DFT results

According to HSE06, CaSbO3 (space group C2/m) has a calculated minimum direct band gap of 2.963 eV, a Voigt–Reuss–Hill shear modulus of 55.72 GPa, a Young's modulus (Voigt–Reuss–Hill average) of 148.5 GPa, a ν (Hill average) of 0.333, a longitudinal acoustic velocity (polycrystalline average) of 6.565 km/s and a shear sound speed (polycrystalline) of 3.286 km/s.
According to DD-r2SCANH, orthorhombic Si2H6O2S (space group Cmcm) has a calculated minimum direct band gap of 6.739 eV.
According to PBEsol, monoclinic K2LaSbTe3S (space group Pm) has a calculated minimum direct band gap of 1.527 eV.
At the HSE06 level, orthorhombic Mg2Pb3S3Se2 (space group Imm2) ((001) biaxial strain, ε = +2%) shows a calculated minimum direct band gap of 1.525 eV, an energy difference ΔE with respect to the unstrained lattice of 6.217 meV atom⁻¹ and a mean in-plane normal stress in the tension-positive convention of 2.068 GPa.
At the MN15 level, chalcopyrite AgGaTe2 shows a calculated minimum direct band gap of 2.219 eV. In the lab, AgGaTe2 (I-42d) shows a band gap of 1.32 eV.
According to rSCAN, tetragonal CO2 (space group P42/mnm) (P = 2 GPa) has a calculated minimum direct band gap of 7.835 eV.
At the DSH level, rhombohedral calcium lanthanum tin oxide (CaLa2SnO6) (space group R-3) shows a calculated minimum direct band gap of 7.187 eV.
At the HSE12 level, KAgO2 (space group Pmmm) (-2% biaxial strain in the (001) plane) shows a calculated minimum direct band gap of 3.458 eV.